How well do first-principles methods describe CuNbO3F (P-1)?

### Volume
| source | value | notes |
|---|---|---|
| r2SCAN | 12.49 Å³/atom | calculated |
| r2SCAN+U+rVV10 | 12.24 Å³/atom | calculated |
| r2SCAN+U | 12.5 Å³/atom | calculated |
| r2SCAN+rVV10 | 11.36 Å³/atom | calculated |
| r2SCANh | 12.42 Å³/atom | calculated |
| experiment | 12.44 Å³/atom | diffraction |